PET-MAD-S 1.6 (machine-learned potential) gives CsNbCl₆ [R3̄] (under 8 GPa) (remark: without LO-TO splitting) a highest Γ-point phonon frequency of 396 cm^-1. HSE12s gives ScZrRuPt [I4̄m2] a mean atomic volume of 17 Å^3/atom. Experimentally, ZrO2 (P42/nmc) has a volume of 11.13 Å³/atom (diffraction). PET-MAD-S 1.6 (machine-learned potential) predicts that tetragonal ZrO₂ has a mean atomic volume of 11 Å^3/atom. HSE06 predicts that Tl2LiAgThO4 [Cm] (remark: without LO-TO splitting) has a highest Γ-point phonon frequency of 682 cm^-1. Measurements on Lu2Si2O7 (C2/m) find a volume of 12.51 Å³/atom (293 K, diffraction). r²SCAN predicts that Lu₂Si₂O₇ [Fd3̄m] has a mean atomic volume of 10 Å^3/atom. In the lab, unstrained IrAsTe (pyrite type, Pa-3) shows a density of 11.19 g/cm³ (298 K, X-ray density). r²SCAN gives IrAsTe [Pmn2₁] (+2% equibiaxial strain in (100)) a unit-cell edge length a of 3.887 Å, a unit cell dimension b of 5.168 Å, a lattice constant c of 6.334 Å, a crystal density of 10.30 g/cm^3, a mean NN distance of 2.565 Å and a shortest bond length from As to its first coordination sphere of 2.521 Å. As measured, Bi2S3 (Pnma) has a volume of 25.35 Å³/atom (diffraction). SOGGA gives Bi₂S₃ [R3̄c] a mean atomic volume of 27 Å^3/atom. PBEsol predicts that Cs2Bi2O5 [P1] has an average high-frequency dielectric constant of 4.379 and a directionally averaged long-wavelength refractive index of 2.093. As measured, MgIn (P4/mmm) has a volume of 23.03 Å³/atom (diffraction). HSE06 gives CuAu-type MgIn a mean atomic volume of 23 Å^3/atom. In experiments on LuPO4 (I41/amd), the volume is 11.40 Å³/atom (diffraction). AM05 gives LuPO4 [P4/nbm] a mean atomic volume of 10 Å^3/atom. r²SCAN gives CsCo₂P₂ [I4/mmm] (ε_[001] = +0.8%, uniaxial) a lowest zone-center optical phonon frequency (negative if imaginary) of 71.24 cm^-1. HSE06 predicts that HfPtNiSi₂ [I4̄m2] has a ΔHf of -0.9 eV/atom. WC predicts that Li₃BiS₄ [I4̄2m] has a mean atomic volume of 22 Å^3/atom. PET-MAD-S 1.6 (machine-learned potential) predicts that Mg₃Pd₃Zn₂ [Immm] has a bulk modulus B0 of 89 GPa. HSE06 gives Cu2CdGeS3Se [Cm] a highest Gamma-point phonon wavenumber of the calculated cell of 379.6 cm^-1. WC gives Nb₂VAu₂ [Fmmm] a DOS near EF (about ±0.4 eV) of 0.743 states/eV per atom. r²SCAN predicts that Li2CdSiSeSTe2 [Cm] has a highest Gamma-point phonon wavenumber of the calculated cell of 468.0 cm^-1 and a ΔH_mix relative to Li₂CdSiSe₂Te₂ (Fmm2) and Li₂CdSiS₂Te₂ (Fmm2) of -1.249 meV/atom. r²SCAN gives MnPt₈ [I4/mmm] (shear strain of +2.25% between the [100] and [001] directions) a mean NN distance of 2.732 Å, a shortest bond length from Pt to its first coordination sphere of 2.723 Å and a longest center-to-vertex distance in the Pt coordination polyhedron of 2.854 Å. PBEsol predicts that HfMoN₂ [Pnnm] has a lowest zone-center optical phonon frequency (negative if imaginary) of 125.1 cm^-1. r²SCAN gives Ba2Au3 [R-3m] a phonon contribution to the basal-plane electrical resistivity at 300 K of 32.34 micro-ohm cm, a phonon-induced electrical resistivity in the c direction at 300 K of 37.99 micro-ohm cm, an electron-phonon coupling constant λ of 0.335 and an electronic mean free path at T = 300 K of 7.107 nm. DSH predicts that Hf₂N₂Se [Immm] has a computed smallest direct gap of 3.211 eV. r²SCAN gives K₂Cd₂OSe₂ [C2/m] a me* of 0.23 m₀. WC gives PbCaS₂ [R3̄m] an elastic tensor component C13 of 44.77 GPa, an elastic tensor component C33 of 97.82 GPa, an elastic tensor component C44 of 49.89 GPa, a polycrystalline Poisson's ratio ν (Hill average) of 0.254, a polycrystalline longitudinal sound velocity of 4.537 km/s and a polycrystalline transverse sound velocity of 2.604 km/s. PET-OMAD-S (machine-learned potential) predicts that AgPd₂Pt₅ [Amm2] has a mean atomic volume of 15 Å^3/atom. PBEsol predicts that Ge₃N₂O₃ [Cmcm] has a lowest zone-center optical phonon frequency (negative if imaginary) of 67.88 cm^-1, an average high-frequency dielectric constant of 5.301 and a directionally averaged long-wavelength refractive index of 2.302. HSEsol predicts that Mg4ZnS3Se2 [R3m] has a computed smallest direct gap of 3.204 eV and a harmonic mean of the directional hole effective masses of 0.462 m₀. HSE06 gives Cs₂LiAlCl₆ [Fm3̄m] (under 1 GPa) a computed Eg of 5.4 eV. HSE06 gives In₄AlPBi₄ [I4̄m2] (remark: doubtful: it includes the strain energy of another functional's geometry) a ΔHf of -0.1 eV/atom. PBEsol gives ordered Ga₀.₂₅Al₀.₇₅N [P3m1] (ε_[0001] = +2.4%, uniaxial) a lowest zone-center optical phonon frequency (negative if imaginary) of 127.8 cm^-1, a directionally averaged lattice thermal conductivity κL at 300 K of 135.8 W m-1 K-1, a κL (⊥ c, 300 K) of 166.7 W m-1 K-1, a κL,c(300 K) of 74.21 W m-1 K-1 and an average κL at 300 K (isotopically pure) of 140.5 W m-1 K-1. HSE06 predicts that Ca₂Pd₃In [R3̄m] has a ΔHf of -0.8 eV/atom. rMS-RPBEl predicts that BaLaZn₂Ge₂ [P3̄m1] has a computed Eg of 0.0 eV. LDA gives Hf₄Au₄InGa₃ [P4̄3m] (remark: doubtful: it includes the strain energy of another functional's geometry) a ΔHf of -0.5 eV/atom.